Rb2(IO3)(NO3) [Pc], wavelength: 800 by crystal optics for second-harmonic generation (r2SCAN+rVV10's bands, shifted to HSE06's gap) → walk-off angle along the optimal phase-matching direction at 800 nm 1.3 degrees, Δn at 800 nm 0.150, short-wavelength phase-matching limit of the SHG output 293 nm
CsCl-type MgPd by DFT (r2SCAN) → V/N 15.8 Å³ per atom; vs experimental value: volume 15.78 Å³/atom (diffraction)
Pb2SnF6 [I4/mmm] by a learned potential, harmonic, on a structure that the potential relaxed and DFT didn't → MLIP-predicted lowest ω_opt(Γ) (< 0 if imaginary) -121 1/cm, highest Γ-point phonon frequency without LO-TO splitting (machine-learning potential) 343 1/cm, lowest vibrational wavenumber among modes that double the unit cell (machine-learned force field, negative when imaginary) -131 1/cm, largest imaginary phonon frequency from a machine-learning potential (given as negative, 0 if none) -131 1/cm, maximum phonon frequency (machine-learning potential) 353 1/cm
Ca3Hg2I6 [R-3m] by r2SCAN, averaged at 300 K → average hole effective mass 8.04 m₀
CsSn2Br5 [I4/mcm] by an optimally tuned hybrid (PBE-based) → tuned amount of Fock exchange in the short range 38.5 %, position variance ⟨r²⟩ − ⟨r⟩² of the tuning Wannier function 2.40 Å²
Cs2LiYF6 [Fm-3m] by hybrid DFT (HSE06) → V/N 17.5 Å³ per atom
K2LuZn3Si3 [P3m1] by a learned potential, which relaxed it where DFT didn't → relaxed volume (MLIP only) 23.72 Å³ per atom, ΔE_f (MLIP-only relaxation) -0.149 eV atom⁻¹, ML-predicted energy above hull at the ML-relaxed geometry 91 meV per atom
c-BP by HSE06, on the structure from r2SCAN, of the electrons alone, at long wavelengths → refractive index n (HSE06) 2.889, Δn (HSE06) 0.000; vs experimental value: refractive index 3 (at 632.8 nm, 298 K, Brewster angle)
Tl2PO3 [Pbca] by r2SCAN+rVV10 → magnetic moment 0.00 μ_B/atom
TlIrBr6 [R-3] by hybrid DFT (HSE06) → computed E_g (direct) 0.50 eV
CaRh6SiP3 [P-6m2] by DFT (r2SCAN) → density 8.31 g/cm3, formation energy with respect to competing phases 1 meV per atom, energy of cohesion 5.47 eV atom⁻¹, DOS(E_F) 0.45 per eV per atom
Ac2O2Te [I4/mmm], temperature: 300, carriers: holes, doping: 19 by DFT (r2SCAN) → high-frequency dielectric constant used as input to AMSET 5.6, static dielectric constant used in AMSET 18.7, effective energy of the polar optical phonons 30 meV, P-wave modulus M as provided to AMSET 109 GPa